{"compound": "beta-MoGe2", "space_group": "I4/mmm", "measured": "a = 3.31 Å (MoSi2 type, high-temperature phase), density 8.91 g/cm³ (β, MoSi2 type, calculated from X-ray cell)", "method": "r2SCAN meta-GGA", "a-axis lattice constant [angstrom]": 3.319, "unit cell dimension c [angstrom]": 8.190, "mass density [g/cm³]": 8.877, "mean nearest-neighbour distance [angstrom]": 2.663}
{"compound": "F₆LiNaZr", "space_group": "P312, no. 149", "method": "vdW-DF3-opt2", "theoretical E_gap [eV]": 6.90}
{"compound": "A15 SnZr₃", "space_group": "Pm-3n, no. 223", "measured": "volume 22.31 Å³/atom (diffraction)", "method": "r2SCAN-L", "volume [Å3/atom]": 22.4}
{"compound": "BeCdZn2S4", "space_group": "R3m", "system": "-3% biaxial strain in the (0001) plane", "method": "DSH", "theoretical smallest valence-to-conduction band gap at the same k-point [eV]": 3.105}
{"compound": "F₆NbZn", "space_group": "P312, no. 149", "system": "(0001) plane strained biaxially by +2.4%, remaining dimensions unchanged", "method": "DFT (PBEsol)", "remark": "without LO-TO splitting", "ω_max(Γ) [cm⁻¹]": 588}
{"compound": "lead pyroantimonate", "space_group": "C2/m, no. 12", "method": "DFT (PBEsol)", "θ_D^el [K]": 163.5}
{"compound": "SrMgAg5", "space_group": "I-4m2", "method": "DFT (PBEsol)", "formation enthalpy [eV per atom]": -0.21}
{"compound": "C₃GeSi₄", "space_group": "P-43m, no. 215", "method": "PET-OMAD-S (machine-learned potential)", "energy of mixing ΔE_mix (reference states: SiC and SiGe, both in space group F-43m) [meV/atom]": 368.0}
{"compound": "AlAs₂In₃Sb₂", "space_group": "C2, no. 5", "system": "at p = 0.5 GPa", "method": "HSE06 hybrid DFT", "theoretical smallest valence-to-conduction band gap at the same k-point [eV]": 0.825}
{"compound": "AsSeSn₂", "space_group": "R-3m, no. 166", "system": "lattice fixed to that of Sn₂AsTe", "method": "DFT-LDA", "remark": "doubtful", "mean Fermi speed [10⁵ m/s]": 6.439}
{"compound": "NiScSn", "space_group": "F-43m, no. 216", "method": "rev-vdW-DF2", "DOS near E_F (about ±0.2 eV) [states/eV per atom]": 1.085, "mean Fermi speed [10⁵ m/s]": 2.785, "Hill-averaged shear modulus G_H [GPa]": 42.04, "VRH Young's modulus [GPa]": 110.6, "elastic constant C11 [GPa]": 177.1, "elastic constant C12 [GPa]": 61.11}
{"compound": "Mg₃SSe₂", "space_group": "Immm, no. 71", "system": "biaxially strained by -2% in the (001) plane", "method": "PET-OMat-S (machine-learned potential)", "volume [Å3/atom]": 19.3}
{"compound": "CsCl-type cobalt monoaluminide", "system": "biaxially strained by +1% in the (111) plane", "method": "DFT (PBEsol)", "lowest q = 0 optical phonon frequency ν_opt (minus sign if imaginary) [cm⁻¹]": 323.7}
{"compound": "IrLu₂MgO₆", "space_group": "R-3, no. 148", "system": "lattice fixed to that of MgLu₂CoO₆", "method": "PBEsol+U", "net magnetic moment μ [Bohr magnetons per atom]": 0.06}
{"compound": "Pd2AgZn", "space_group": "Fm-3m", "system": "at 4 GPa", "method": "r2SCAN meta-GGA", "a-axis lattice constant [angstrom]": 6.168, "mass density [g/cm³]": 10.93, "mean nearest-neighbour distance [angstrom]": 2.671, "minimum first-shell coordination distance d_min of Pd [angstrom]": 2.671, "largest Pd–ligand distance in the first coordination shell [angstrom]": 2.671, "dilatation ΔV/V [%]": -2.494}
{"compound": "vacancy-ordered double perovskite cesium hexaiodohafnate", "method": "HSE06 hybrid DFT", "formation enthalpy [eV per atom]": -1.49}
{"compound": "Pt3Au2", "space_group": "P-3m1", "system": "+1% biaxial strain in the (11-20) plane", "method": "r2SCAN meta-GGA", "a-axis lattice constant [angstrom]": 2.808, "unit cell dimension c [angstrom]": 12.05, "mass density [g/cm³]": 19.95, "mean nearest-neighbour distance [angstrom]": 2.767, "minimum first-shell coordination distance d_min of Pt [angstrom]": 2.767, "largest Pt–ligand distance in the first coordination shell [angstrom]": 2.919}
{"compound": "TaTiN", "space_group": "P-3m1", "method": "PET-MAD-S 1.6 (machine-learned potential)", "volume [Å3/atom]": 12.9}
{"compound": "GaBrI2", "space_group": "P-1", "method": "r2SCAN+D3(BJ)", "volume [Å3/atom]": 39.2}
{"compound": "AlAu₂Zr", "space_group": "P6₃/mmc, no. 194", "method": "EAM (force field)", "Hill-averaged shear modulus G_H [GPa]": 13.76, "VRH Young's modulus [GPa]": 39.40, "elastic constant C11 [GPa]": 105.3, "elastic constant C12 [GPa]": 92.52, "elastic constant C13 [GPa]": 76.61, "elastic constant C33 [GPa]": 172.1}
{"compound": "ordered Cd₀.₂₅Mg₀.₇₅Se", "space_group": "R-3m, no. 166", "method": "r2SCAN meta-GGA", "volume [Å3/atom]": 21.2}
{"compound": "F₄MgRbTl", "space_group": "I4mm, no. 107", "system": "(001) plane strained biaxially by +2.4%, remaining dimensions unchanged", "method": "r2SCAN+D4", "remark": "without LO-TO splitting", "ω_max(Γ) [cm⁻¹]": 463}
{"compound": "CuHfSc₄", "space_group": "P4/mmm, no. 123", "method": "PET-OMat-S (machine-learned potential)", "formation enthalpy [eV per atom]": -0.05}
{"compound": "Pd₃TiZn₆Zr₂", "space_group": "Imm2, no. 44", "method": "r2SCAN meta-GGA", "formation enthalpy [eV per atom]": -0.47}